formula & space group & case & method & remark & result & measured \\
\hline
CaNi2Ga & P63/mmc & - & PBEsol & - & elastic stiffness c33 94.38 GPa; elastic stiffness c44 18.11 GPa; Poisson's ratio (Hill) 0.293; vL (polycrystal) 4.669 km/s; transverse sound velocity vt of the polycrystalline aggregate 2.527 km/s; Debye temperature (elastic) 324.1 K & - \\
ZrNi2Cu3 & P6/mmm & - & LDA & - & volume 12 Å^3/atom & - \\
BaTiS4 & C2/c & - & r2SCAN & - & ΔHf -1.5 eV per atom & - \\
B2 yttrium monophosphide & - & - & rMS-RPBEl & doubtful & mean magnitude of the group velocity on the Fermi surface 4.029 10⁵ m/s & - \\
KHSe & P21/m & - & PET-MAD-S 1.6 (machine-learned potential) & doubtful: it relaxed to a cell whose proportions differ from the given one's by over 8%; without LO-TO splitting & ω_max(Γ) 2363 cm⁻¹ & - \\
β-indium(II) selenide & P63/mmc & - & r2SCAN+D3(BJ) & - & unit-cell parameter a 4.021 Å; c 16.96 Å; volumetric mass density 5.420 g/cc; ⟨dNN⟩ 2.644 Å; shortest bond length from In to its first coordination sphere 2.644 Å; first-shell In bond distance (max.) 2.787 Å & a = 4.005, c = 16.66 Å (beta polytype, hexagonal, single crystal, X-ray diffraction), density 5.55 g/cm³ (hexagonal) \\
Ca2IrNi3P4 & P-4m2 & - & PET-OMat-S (machine-learned potential) & without LO-TO splitting & ω_max(Γ) 356 cm⁻¹ & - \\
Ir3Ni2Cu & P3m1 & - & vdW-DF & doubtful: it includes the strain energy of another functional's geometry & ΔHf 0.1 eV per atom & - \\
ordered Ta0.5Nb0.5N & Imm2 & - & PET-MAD-S 1.6 (machine-learned potential) & - & ΔHf -1.4 eV per atom & - \\
elpasolite Cs2NaYbF6 & - & - & HSE06 & doubtful: two programs disagree under PBEsol; 4f levels left out & calculated bandgap 9.2 eV & - \\
Sn3SeTe2 & C2/c & - & r2SCAN & - & volumetric mass density 6.236 g/cc; ⟨dNN⟩ 3.059 Å; unit-cell parameter a 7.633 Å; cell parameter along the b axis 13.34 Å; c 7.667 Å; angle β between the conventional lattice vectors a and c 109.6 deg & - \\
MgHg2Be2Te5 & R3m & - & r2SCAN & - & harmonic mean of the directional hole effective masses 0.271 m₀ & - \\
PtNi2Si4 & R-3m & - & r2SCAN & - & bulk modulus K 180 GPa & - \\
CaBi2S4 & I422 & - & MACE-MPA-0 (machine-learned potential) & without LO-TO splitting & ω_max(Γ) 236 cm⁻¹ & - \\
BeMn3Te4 & P-4m2 & - & r2SCAN & not the ground state & volumetric mass density 4.773 g/cc; ⟨dNN⟩ 2.661 Å; unit-cell parameter a 4.324 Å; c 12.73 Å; ⟨dNN⟩ (Mn site, 4-fold coordination) 2.739 Å & - \\
ScCuZnAl & F-43m & - & HSE06 & - & volume 16 Å^3/atom & - \\
FePd & Pmma & - & LDA & - & magnetization M 1.6 μ_B/atom & Fe0.5Pd0.5 (alloy, Fm-3m): saturation moment per atom 1.604 μB \\
Ca3Ag2Ga & P4/mmm & - & PET-OMat-S (machine-learned potential) & - & volume 25 Å^3/atom & - \\
BaVMnP2 & I-4m2 & (001) plane strained biaxially by -2.25%, remaining dimensions unchanged & r2SCAN & doubtful & magnetization M 0.3 μ_B/atom & - \\
HfFeRhIn & P4/nmm & - & MACE-MPA-0 (machine-learned potential) & - & volume 16 Å^3/atom & - \\
Ga2CS & I-42d & - & HSEsol & - & volume 15 Å^3/atom & - \\
Ga2Al4N3P3 & Cm & (100) in-plane biaxial strain of -2% & HSE06 & - & calculated bandgap 0.9 eV & - \\
CsVCl6 & F-43m & - & B3PW91 & - & calculated bandgap 2.4 eV & - \\
C23H12F3NO6S4 & P-1 & - & LDA & - & conduction-band effective mass 4.79 m₀ & - \\